{"formula": "tetragonal zircon BiVO4", "sg": "I41/amd", "case": "+1.2% biaxial strain in the (001) plane", "xc": "AM05", "theoretical energy gap [eV]": 2.69}
{"formula": "Ca3NiVO6", "sg": "R-3c", "xc": "MACE-MPA-0 (machine-learned potential)", "atomic volume [A^3/atom]": 12.1}
{"formula": "B2 CoGa", "case": "at 10 GPa", "xc": "WC", "electronic DOS in a window of about ±0.2 eV centered on the Fermi energy [states/eV per atom]": 0.667, "average Fermi velocity [10⁵ m/s]": 2.716}
{"formula": "BaVAs2O8", "sg": "C2/m", "case": "at 5 GPa", "xc": "r2SCAN meta-GGA", "atomic volume [A^3/atom]": 13.3, "observed": "BaVAs2O8 (P21/c) at ambient pressure: volume 13.99 Å³/atom (diffraction)"}